| formula | symmetry | system | experiment | theory | remark | result |
|---|---|---|---|---|---|---|
| NbVF$_{6}$ | I4/mmm, no. 139 | - | - | DFT-HSE06 | - | largest atomic spin magnetic moment 2.404 μ_B |
| RbMgAgTe$_{2}$ | I-4m2, no. 119 | +0.5% uniaxial strain along [001] | - | DFT-r2SCAN | - | computed E$_{g}$ 2.03 eV |
| ordered Cd$_{0.5}$Zn$_{0.5}$Se | Pmn2$_{1}$, no. 31 | - | Cd0.5Zn0.5Se (alloy, F-43m): band gap 2.1 eV (experimental value quoted from Adachi's 2009 compilation) | HSE03 | - | computed E$_{g}$ 1.64 eV |
| LaBi$_{2}$O$_{4}$Br | P4/mmm, no. 123 | - | - | DFT-r2SCAN | doubtful | κ$_{ph}$ ∥ c at 300 K 1.085 W/mK |
| SrCu3S3O | Pm | - | - | r2SCAN+D3(BJ)-ATM | - | ΔH$_{f}$ -0.80 eV/atom |
| RuPtNiAl$_{3}$ | P4mm, no. 99 | - | - | DFT-PBEsol | - | bulk modulus B 197 GPa |
| TiSiO4 | F-43m | - | Ti0.5Si0.5O2 (alloy): static permittivity 23 (sol-gel film calcined at 600 C, 0.5 kHz to 13 MHz, approximate) | DFT-PBEsol | - | static k value 4.9 |
| LiCa2PO | P4/mmm | - | - | TASK | - | hole effective mass (harmonic mean over directions) 0.279 m_0 |